WN (P63mc) by PBE -> lowest optical phonon at the zone centre (negative if imaginary) 82.15 cm⁻¹
ordered PtS0.5Se1.5 (P2/m) by PBE+D3(BJ) -> density 9.489 g/cm³, mean distance to the nearest neighbour 2.468 Å, lattice constant a 4.811 Å, lattice constant b 7.440 Å, lattice constant c 6.446 Å, β of the conventional cell 90.39 °
HfNbTi2O8 (C222) by PBEsol -> magnetic moment 0.04 μB per atom
TaSiCSn (P3m1) by MACE-MPA-0 (machine-learned potential) -> lowest optical phonon at the zone centre (negative if imaginary) -35.92 cm⁻¹
famatinite (Cu3SbS4), biaxial ε_∥ = -3%, (100) plane by LDA -> density of states within about 0.2 eV of the Fermi level 0.252 states/eV per atom, energy relative to the unstrained cell 9.608 meV/atom, mean in-plane stress, positive in tension -2.791 GPa
CdBeSSe (P3m1) by PBEsol -> density 4.705 g/cm³, mean distance to the nearest neighbour 2.285 Å, lattice constant a 3.798 Å, lattice constant c 6.567 Å, mean distance from the Be site to its 4 nearest neighbours 2.252 Å
ordered Zr0.5Ti0.5S2 (P-3m1), biaxial ε_∥ = +3%, (0001) plane by PBE+D3(BJ) (remark: doubtful: the gap is so narrow that the bands may be crossed or inverted) -> theoretical smallest direct gap 0.140 eV
Ge3N4 (I-43d) by PBEsol (remark: without LO-TO splitting) -> highest zone-center phonon 834 cm⁻¹; vs experiment: Ge3N4 (Fd-3m): highest zone-centre phonon = 854 cm⁻¹ (polycrystal, Raman)
alpha-Sn, +3% [111] uniaxial strain by GFN1-xTB (tight binding) -> energy relative to the unstrained cell 7.092 meV/atom, uniaxial stress, positive in tension 2.202 GPa
ZnGa2S2Se2 (Cmm2) by PBE (remark: without LO-TO splitting) -> highest zone-center phonon 321 cm⁻¹
Sn2Si3C2Ge3 (R3m), -1.2% biaxial strain in the (0001) plane by PBEsol -> density of states within about 0.2 eV of the Fermi level 0.218 states/eV per atom, energy relative to the unstrained cell 2.938 meV/atom, mean in-plane stress, positive in tension -1.787 GPa
ordered CdS0.75Se0.25 (Pm) by PBEsol (remark: without LO-TO splitting) -> highest zone-center phonon 289 cm⁻¹